First-principles data

formula, symmetry, expt., functional, remark, result
cubic Ag7Al, Fm-3m, -, r2SCAN, "metallic, and in good metals electrons carry most of the heat", electronic thermal conductivity from the Wiedemann–Franz law at 300 K 150 W/m-K; K/G 3.21; vl 3.99 km s⁻¹; sound velocity vT (shear mode) 1.87 km s⁻¹; average sound velocity 2.11 km s⁻¹; Debye characteristic temperature 244 K; minimum lattice thermal conductivity κ_min 0.65 W/m-K
Zr2VSi2, P4/mbm, -, r2SCAN, "metallic, and in good metals electrons carry most of the heat", electronic thermal conductivity from the Wiedemann–Franz law at 300 K 34 W/m-K; K/G 1.46; vl 7.02 km s⁻¹; sound velocity vT (shear mode) 4.20 km s⁻¹; average sound velocity 4.65 km s⁻¹; Debye characteristic temperature 537 K; minimum lattice thermal conductivity κ_min 1.3 W/m-K
tetragonal trititanium aluminide (Ti3Al), I4/mmm, "Ti3Al (P63/mmc): Debye temperature = 495 K (polycrystal, calorimetric, specific heat)", r2SCAN, "metallic, and in good metals electrons carry most of the heat", electronic thermal conductivity from the Wiedemann–Franz law at 300 K 16 W/m-K; K/G 1.68; vl 6.86 km s⁻¹; sound velocity vT (shear mode) 3.95 km s⁻¹; average sound velocity 4.39 km s⁻¹; Debye characteristic temperature 510 K; minimum lattice thermal conductivity κ_min 1.3 W/m-K
NiZnAs, F-43m, -, r2SCAN, "metallic, and in good metals electrons carry most of the heat", electronic thermal conductivity from the Wiedemann–Franz law at 300 K 38 W/m-K; K/G 3.65; vl 4.58 km s⁻¹; sound velocity vT (shear mode) 2.05 km s⁻¹; average sound velocity 2.32 km s⁻¹; Debye characteristic temperature 281 K; minimum lattice thermal conductivity κ_min 0.80 W/m-K
tetragonal Ta4Nb4Ru, I4/mmm, -, r2SCAN, "metallic, and in good metals electrons carry most of the heat", electronic thermal conductivity from the Wiedemann–Franz law at 300 K 29 W/m-K; K/G 3.95; vl 4.64 km s⁻¹; sound velocity vT (shear mode) 2.02 km s⁻¹; average sound velocity 2.28 km s⁻¹; Debye characteristic temperature 262 K; minimum lattice thermal conductivity κ_min 0.72 W/m-K
hexagonal Ni2HfSb, P63/mmc, -, r2SCAN, "metallic, and in good metals electrons carry most of the heat", electronic thermal conductivity from the Wiedemann–Franz law at 300 K 15 W/m-K; K/G 2.37; vl 4.80 km s⁻¹; sound velocity vT (shear mode) 2.49 km s⁻¹; average sound velocity 2.79 km s⁻¹; Debye characteristic temperature 333 K; minimum lattice thermal conductivity κ_min 0.87 W/m-K
tetragonal ScTa4C4, I4/m, -, r2SCAN, "metallic, and in good metals electrons carry most of the heat", carrier thermal conductivity LσT at 300 K calculated with PBEsol 59 W/m-K; K/G 1.44; vl 6.28 km s⁻¹; sound velocity vT (shear mode) 3.77 km s⁻¹; average sound velocity 4.17 km s⁻¹; Debye characteristic temperature 535 K; minimum lattice thermal conductivity κ_min 1.4 W/m-K
orthorhombic TaMo3, Immm, -, r2SCAN, "metallic, and in good metals electrons carry most of the heat", electronic thermal conductivity from the Wiedemann–Franz law at 300 K 160 W/m-K; K/G 2.23; vl 5.84 km s⁻¹; sound velocity vT (shear mode) 3.09 km s⁻¹; average sound velocity 3.46 km s⁻¹; Debye characteristic temperature 407 K; minimum lattice thermal conductivity κ_min 1.0 W/m-K
Ti2ZnSb3, P-4m2, -, r2SCAN, "metallic, and in good metals electrons carry most of the heat", electronic thermal conductivity from the Wiedemann–Franz law at 300 K 15 W/m-K; K/G 1.56; vl 4.90 km s⁻¹; sound velocity vT (shear mode) 2.88 km s⁻¹; average sound velocity 3.19 km s⁻¹; Debye characteristic temperature 349 K; minimum lattice thermal conductivity κ_min 0.80 W/m-K
tetragonal ScSbSe, P4/nmm, -, r2SCAN, "metallic, and in good metals electrons carry most of the heat", electronic thermal conductivity from the Wiedemann–Franz law at 300 K 45 W/m-K; K/G 1.50; vl 4.51 km s⁻¹; sound velocity vT (shear mode) 2.68 km s⁻¹; average sound velocity 2.97 km s⁻¹; Debye characteristic temperature 305 K; minimum lattice thermal conductivity κ_min 0.65 W/m-K
orthorhombic YNiGa2, Cmcm, -, r2SCAN, "metallic, and in good metals electrons carry most of the heat", electronic thermal conductivity from the Wiedemann–Franz law at 300 K 32 W/m-K; K/G 1.80; vl 5.01 km s⁻¹; sound velocity vT (shear mode) 2.83 km s⁻¹; average sound velocity 3.14 km s⁻¹; Debye characteristic temperature 363 K; minimum lattice thermal conductivity κ_min 0.89 W/m-K
LuGe2, Cmcm, -, r2SCAN, "metallic, and in good metals electrons carry most of the heat", electronic thermal conductivity from the Wiedemann–Franz law at 300 K 31 W/m-K; K/G 1.55; vl 4.12 km s⁻¹; sound velocity vT (shear mode) 2.43 km s⁻¹; average sound velocity 2.69 km s⁻¹; Debye characteristic temperature 295 K; minimum lattice thermal conductivity κ_min 0.68 W/m-K
orthorhombic LaRhGe2, Cmcm, -, r2SCAN, "metallic, and in good metals electrons carry most of the heat", electronic thermal conductivity from the Wiedemann–Franz law at 300 K 24 W/m-K; K/G 2.51; vl 4.59 km s⁻¹; sound velocity vT (shear mode) 2.34 km s⁻¹; average sound velocity 2.63 km s⁻¹; Debye characteristic temperature 285 K; minimum lattice thermal conductivity κ_min 0.68 W/m-K
cubic TiRh2Zn, Fm-3m, -, r2SCAN, "metallic, and in good metals electrons carry most of the heat", electronic thermal conductivity from the Wiedemann–Franz law at 300 K 58 W/m-K; K/G 2.22; vl 5.97 km s⁻¹; sound velocity vT (shear mode) 3.17 km s⁻¹; average sound velocity 3.54 km s⁻¹; Debye characteristic temperature 439 K; minimum lattice thermal conductivity κ_min 1.2 W/m-K
Sr2InGe, P21/m, -, r2SCAN, "metallic, and in good metals electrons carry most of the heat", electronic thermal conductivity from the Wiedemann–Franz law at 300 K 8.0 W/m-K; K/G 1.41; vl 3.87 km s⁻¹; sound velocity vT (shear mode) 2.34 km s⁻¹; average sound velocity 2.59 km s⁻¹; Debye characteristic temperature 241 K; minimum lattice thermal conductivity κ_min 0.47 W/m-K
tetragonal YTiSi, P4/nmm, -, r2SCAN, "metallic, and in good metals electrons carry most of the heat", electronic thermal conductivity from the Wiedemann–Franz law at 300 K 11 W/m-K; K/G 1.54; vl 6.28 km s⁻¹; sound velocity vT (shear mode) 3.70 km s⁻¹; average sound velocity 4.11 km s⁻¹; Debye characteristic temperature 445 K; minimum lattice thermal conductivity κ_min 1.0 W/m-K